Computed values

WC gives Al2BAs3 in P3m1 (external pressure of 3 GPa) a volume of 19.2 Å³/atom.

SevenNet-0 (machine-learned potential) gives YCu4Zn2 in I4/mmm (+0.75% biaxial strain in the (001) plane) a volume of 15.2 Å³/atom.

WC predicts that intermetallic Co4CuAgAl2 in Cmmm has a volume of 12.2 Å³/atom.

Stillinger-Weber (force field) predicts that Zn2SSe in P-4m2 has a volume of 21.5 Å³/atom.

PET-OMAD-S (machine-learned potential) predicts that Al2NP in Pmc21 has a volume of 14.7 Å³/atom.

optPBE-vdW predicts that intermetallic Ti5In3 in Cmmm has a volume of 18.9 Å³/atom.

r2SCAN predicts that intermetallic Ti2Ag in I4/mmm has a volume of 17.1 Å³/atom.

r2SCAN gives D019 Ni3In (+1.5% (11-20) biaxial strain) a volume of 12.9 Å³/atom.

r2SCAN predicts that the scandium aluminum fluoride ScAlF6 in R-3 has a volume of 12.9 Å³/atom.

Experiment gives GaPO4 (C2221) a volume of 13.89 Å³/atom (diffraction). PET-OMAD-S (machine-learned potential) predicts that gallium(III) phosphate (GaPO4) in C2221 has a volume of 14.2 Å³/atom.

WC gives the cesium zinc thallium chloride CsZnTlCl4 in I4mm a volume of 28.7 Å³/atom.

In the lab, unstrained Mg3BN3 (P63/mmc) shows a volume of 12.46 Å³/atom (diffraction). PBEsol gives magnesium boronitride (Mg3BN3) in P4/mmm (-3% (001) biaxial strain) a volume of 10.2 Å³/atom.